First-principles data

CaCd$_3$F$_8$ [Pm-3m] / DFT (PBE) / mean atomic volume: 13.8 Å³ per atom
ordered Ga$_{0.5}$Al$_{0.5}$As$_{0.75}$P$_{0.25}$ [Pm] / GFN1-xTB (tight binding) / mean atomic volume: 22.5 Å³ per atom
GaVSe4 [C2] / DFT (PBEsol) / mean atomic volume: 25.1 Å³ per atom
Bi2Sb2Se3Te3 [Pm] / DFT (PBE) / mean atomic volume: 33.5 Å³ per atom
ordered SnS$_{1.25}$Se$_{0.75}$ [R3m] / DFT (PBEsol) / mean atomic volume: 24.4 Å³ per atom
B3 BeSe / MACE-MPA-0 (machine-learned potential) / mean atomic volume: 17.8 Å³ per atom
Al$_2$AsGaSb$_2$ [Imm2] / r2SCAN meta-GGA / mean atomic volume: 27.1 Å³ per atom
ordered Mg$_{0.75}$Cd$_{0.25}$O [P-43m] / RPBE / mean atomic volume: 14.0 Å³ per atom
ordered GaP$_{0.5}$Sb$_{0.5}$ [P3m1] / DFT (PBE) / mean atomic volume: 25.3 Å³ per atom
Ag$_3$AsCa$_3$P$_2$ [P-6] / DFT (PBEsol) / mean atomic volume: 19.6 Å³ per atom
zinc-blende CdTe / PET-OMat-S (machine-learned potential) / mean atomic volume: 36.4 Å³ per atom [expt.: volume 34.01 Å³/atom (diffraction)]
BBaFO$_3$Zn [P-6] / DFT (PBE) / mean atomic volume: 14.1 Å³ per atom [expt.: volume 13.59 Å³/atom (diffraction)]
BiBr$_2$CrS$_2$ [Pmm2] / rev-vdW-DF2 / mean atomic volume: 26.7 Å³ per atom
ordered Cu$_2$MnSi$_{0.5}$Ge$_{0.5}$S$_4$ [Pm] / DFT (PBE) / mean atomic volume: 19.0 Å³ per atom
CSi$_3$ [Cm] / GFN1-xTB (tight binding) / mean atomic volume: 16.4 Å³ per atom
ordered W$_{0.5}$Mo$_{0.5}$Se$_2$ [Pmma] / rVV10 / mean atomic volume: 21.5 Å³ per atom
AlGaO$_6$Zn$_3$ [Pm] / DFT (PBE) / mean atomic volume: 11.2 Å³ per atom
NiRuTa$_4$ [I422] / DFT (PBE) / mean atomic volume: 16.5 Å³ per atom
PtS$_2$Se$_2$Sn [Pm] / PET-OMat-S+D3(BJ) (machine-learned potential) / mean atomic volume: 21.1 Å³ per atom
ordered Sn$_{0.25}$Si$_{0.75}$ [P3m1] / WC / mean atomic volume: 23.7 Å³ per atom
Pt [Fm-3m] / DFT (PBEsol) / mean atomic volume: 15.0 Å³ per atom [expt.: volume 15.09 Å³/atom (diffraction)]
CoAg [R-3m] / EAM (force field) / mean atomic volume: 14.3 Å³ per atom
CZr [P6$_3$/mmc] / DFT (PBEsol) / mean atomic volume: 12.7 Å³ per atom [expt.: CZr (Fm-3m): volume 12.98 Å³/atom (298 K, diffraction)]
ordered Cd$_{0.5}$Hg$_{0.5}$S$_{0.75}$Se$_{0.25}$ [P3m1] / DFT (PBE) / mean atomic volume: 27.4 Å³ per atom
Hf2N2O [I4/mmm] / DFT (PBEsol) / mean atomic volume: 17.2 Å³ per atom
PbFCl-type BiBrO / MACE-MPA-0+D3(BJ) (machine-learned potential) / mean atomic volume: 20.6 Å³ per atom [expt.: volume 20.64 Å³/atom (diffraction)]
Ni2CuAl [Pmm2] / PET-OMat-S (machine-learned potential) / mean atomic volume: 11.7 Å³ per atom
GeNiTiV [Pmn2$_1$] / PET-OMat-S (machine-learned potential) / mean atomic volume: 13.9 Å³ per atom
GeSiW [C2/m] / DFT (PBE) / mean atomic volume: 14.6 Å³ per atom
ordered Ge$_{0.5}$Si$_{0.5}$O$_2$ [P2$_1$] / LAK / mean atomic volume: 15.2 Å³ per atom
wurtzite CGe / DFT (PBEsol) / mean atomic volume: 12.0 Å³ per atom
cubic perovskite FeO$_3$Sr [Pm-3m] / DFT (PBEsol) / mean atomic volume: 10.9 Å³ per atom